crystal, space group, system, lab value, method, remark, result
BiInO2, P63/mmc, -, -, r²SCAN, -, volumetric mass density 8.81 g/cm³; energy above the convex hull of competing phases 67 meV atom⁻¹; crystal binding energy relative to isolated atoms 3.95 eV/atom; electronic density of states at the Fermi level N(EF) 0.13 per eV per atom
Ti16Sn7O46(CO2), C2/m, -, -, r²SCANh, -, calculated bandgap 3.59 eV
rhombohedral Bi2Te3, R-3m, -, volume = 33.87 Å³/atom (diffraction), r²SCAN+D4, -, cell volume per atom 35.4 Å^3/atom
Sr2IrO5, Pnma, -, -, r²SCAN+rVV10, -, K0 106 GPa
InB15As8P8, C2, (201) surface, -, r²SCAN, -, surface energy per unit area 1.37 J/m^2
TiW3B4, Pmm2, (001) surface, -, r²SCAN, -, surface energy per unit area 2.95 J/m^2
BiMgO3, P21/c, -, -, r²SCAN, -, formation enthalpy -1.74 eV/atom
Hg4CdS5, P3m1, (11-21) surface, -, r²SCAN+rVV10, -, surface energy per unit area 0.40 J/m^2
LuBi3O6, R-3, Sr_Lu defect, -, "the study of a defect (r²SCAN, against HSE06's band edges)", -, ΔHf of the defect at EF = E_VBM + Eg/2 in its most favorable growth limit 0.31 eV
Hf4BN3, Pm-3m, -, -, r²SCAN, -, elongation ratio of the Wulff shape 1; flatness of the equilibrium crystal shape 1; percentage area of the main crystallographic form in the equilibrium habit 100 %; Wulff-averaged surface energy 1.676 J/m^2; energy of formation for a particle 5 nanometres in size -1.477 eV/atom; Wulff crystal sphericity 0.81
K2MgGeTe4, I-42m, (110) surface, -, RPBE, relaxed again to a volume 15% larger than its try's, adsorption energy of atomic carbon at the GGA-RPBE level 4.77 eV
BaSn(BO3)2, R-3, -, -, derived from a search for surface states (r²SCAN), -, surface band gap as a percentage of the bulk gap at the semi-local level 75 %